{"compound": "In3La3NiPt2", "space_group": "P-62m", "method": "r2SCAN", "E_form [eV atom⁻¹]": -0.93}
{"compound": "Bi5S8Tl", "space_group": "Cm", "method": "r2SCAN+rVV10", "E_form [eV atom⁻¹]": -0.41}
{"compound": "Li2O7P2Pd", "space_group": "Imma", "method": "r2SCAN", "E_form [eV atom⁻¹]": -2.15}
{"compound": "SrNi4Sn2", "space_group": "I4/mcm", "method": "r2SCAN", "E_form [eV atom⁻¹]": -0.29}
{"compound": "Al3MnNb12", "space_group": "Pmmm", "method": "r2SCAN", "E_form [eV atom⁻¹]": -0.18}
{"compound": "Y3PdIn3Ge2", "space_group": "P-62m", "method": "r2SCAN", "E_form [eV atom⁻¹]": -0.80}
{"compound": "Ni3CoSe4", "space_group": "P-43m", "method": "r2SCAN", "E_form [eV atom⁻¹]": -0.29}
{"compound": "CaMnO3", "space_group": "R-3", "method": "r2SCAN+U", "E_form [eV atom⁻¹]": -2.50, "measured": "CaMnO3 (Pnma): formation enthalpy -1238 kJ/mol, or -2.566 eV/atom (powder)"}